Computed values

We ran DFT (PBEsol) on alpha-Ga$_{2}$O$_{3}$ [R$\bar{3}$c] (-1.5% uniaxial strain along [1-100]) and found that its V/N is 9.7 Å3/atom. In the lab, unstrained Ga2O3 (C2/m) shows a volume of 10.44 Å³/atom (273 K, diffraction).
When C$_{2}$TaTi [P4/mmm] (at 5 GPa) is calculated with DFT (PBEsol), the V/N is 10.3 Å3/atom.
We ran DFT (PBE) on Al$_{6}$MoTi [P4/mmm] and found that its V/N is 15.4 Å3/atom.
When GaInO$_{6}$Zn$_{3}$ [R3m] is calculated with DFT (PBEsol), the V/N is 11.7 Å3/atom.
We ran rev-vdW-DF2 on As$_{2}$Ge$_{2}$Te$_{5}$ [P$\bar{3}$m1] (+1% biaxial strain in the (0001) plane) and found that its V/N is 27.9 Å3/atom.
We ran SevenNet-l3i5 (machine-learned potential) on La$_{2}$NiO$_{6}$Zr [P4/mmm] and found that its V/N is 13.4 Å3/atom.
When AlCu [R$\bar{3}$m] is calculated with EAM (force field), the V/N is 13.0 Å3/atom. As measured, AlCu (C2/m) has a volume of 14.03 Å³/atom (diffraction).
We ran DFT (PBEsol) on NaAu2 [Fd-3m] (at 2.5 GPa) and found that its V/N is 19.6 Å3/atom. When NaAu2 (Fd-3m) at ambient pressure is measured, the volume is 20.16 Å³/atom (diffraction).
We ran PET-MAD-S 1.6 (machine-learned potential) on baddeleyite (O$_{2}$Zr) (-1.5% uniaxial strain along [010]) and found that its V/N is 11.8 Å3/atom. Measurements on unstrained O2Zr (P21/c) find a volume of 11.70 Å³/atom (diffraction).
When AsCuMn$_{2}$Se$_{4}$ [Cm] (-1% biaxial strain in the (001) plane) is calculated with DFT (PBEsol), the V/N is 22.3 Å3/atom.
When MgGeAs2 [Pna21] is calculated with SevenNet-l3i5 (machine-learned potential), the V/N is 25.6 Å3/atom.
When AgCoSi$_{2}$ [Pmc2$_{1}$] (-1% biaxial strain in the (100) plane) is calculated with MACE-MPA-0 (machine-learned potential) (remark: doubtful: it relaxed to a cell whose proportions differ from the given one's by over 8%), the V/N is 13.9 Å3/atom.